{"compound": "monoclinic ordered Sn₀.₅Si₀.₅O₂", "space_group": "P2₁, no. 4", "method": "PBEsol", "bulk modulus B0 [GPa]": 25}
{"compound": "rhombohedral Al₇P₄As₃", "space_group": "R3m, no. 160", "method": "SevenNet-l3i5 (machine-learned potential)", "bulk modulus B0 [GPa]": 79}
{"compound": "tetragonal RhCuAl₄", "space_group": "I422, no. 97", "method": "PET-OMAD-S (machine-learned potential)", "bulk modulus B0 [GPa]": 114}
{"compound": "rhombohedral TaW₃", "space_group": "R3̄m, no. 166", "method": "EAM (force field)", "bulk modulus B0 [GPa]": 280}
{"compound": "CsCl-type YCu", "method": "AM05", "bulk modulus B0 [GPa]": 84, "measured": "bulk modulus 70.1 GPa (single crystal, from measured single-crystal elastic constants)"}
{"compound": "orthorhombic RuNiSnSi", "space_group": "Pmn2₁, no. 31", "method": "SevenNet-l3i5 (machine-learned potential)", "bulk modulus B0 [GPa]": 148}
{"compound": "W", "method": "PBEsol", "bulk modulus B0 [GPa]": 325, "measured": "bulk modulus 299 GPa (single crystal, from elastic constants)"}
{"compound": "CdInGaSe4", "space_group": "I-4", "method": "PBE", "bulk modulus B0 [GPa]": 28}
{"compound": "monoclinic TiNb₂Al₈", "space_group": "C2/m, no. 12", "method": "PET-OMat-S (machine-learned potential)", "bulk modulus B0 [GPa]": 118}
{"compound": "monoclinic SnSi₃CGe₃", "space_group": "Pm, no. 6", "method": "MACE-MPA-0 (machine-learned potential)", "bulk modulus B0 [GPa]": 65}
{"compound": "HfZrBr7Cl", "space_group": "P1", "method": "PET-OMAD-S+D3(BJ) (machine-learned potential)", "bulk modulus B0 [GPa]": 15}
{"compound": "trigonal Mg₆Te₅Se", "space_group": "P31m, no. 157", "method": "PET-OMat-S (machine-learned potential)", "bulk modulus B0 [GPa]": 37}
{"compound": "Zr2SnGeO8", "space_group": "P2/m", "method": "SevenNet-l3i5 (machine-learned potential)", "bulk modulus B0 [GPa]": 192}
{"compound": "TaSbO5", "space_group": "Cc", "method": "MACE-MPA-0 (machine-learned potential)", "bulk modulus B0 [GPa]": 125}
{"compound": "monoclinic TiSiO₄", "space_group": "P2, no. 3", "method": "MACE-MPA-0+D3(BJ) (machine-learned potential)", "bulk modulus B0 [GPa]": 26}
{"compound": "cubic Zr₃TaC₄", "space_group": "Pm3̄m, no. 221", "method": "PET-OMAD-S (machine-learned potential)", "bulk modulus B0 [GPa]": 236}
{"compound": "trigonal GaAlInH₉", "space_group": "P3m1, no. 156", "method": "PET-MAD-S 1.6 (machine-learned potential)", "bulk modulus B0 [GPa]": 56}
{"compound": "GaSb", "method": "PBE+D3", "bulk modulus B0 [GPa]": 50, "measured": "bulk modulus 56 GPa (polycrystal, 298 K)"}
{"compound": "tetragonal ScTaO₄", "space_group": "I4̄m2, no. 119", "method": "PBEsol", "bulk modulus B0 [GPa]": 177}
{"compound": "monoclinic Cd₄S₂TeSe", "space_group": "Pm, no. 6", "method": "r²SCAN", "bulk modulus B0 [GPa]": 52}
{"compound": "CoAl6", "space_group": "I4/mmm", "method": "EAM (force field)", "bulk modulus B0 [GPa]": 81}
{"compound": "cubic ordered Sn₀.₇₅Si₀.₂₅C", "space_group": "P4̄3m, no. 215", "method": "LDA", "bulk modulus B0 [GPa]": 164}
{"compound": "Ni2ZnGa", "space_group": "P4/mmm", "method": "PBEsol", "bulk modulus B0 [GPa]": 173}
{"compound": "monoclinic SiCO₄", "space_group": "Cc, no. 9", "method": "MACE-MPA-0 (machine-learned potential)", "bulk modulus B0 [GPa]": 62}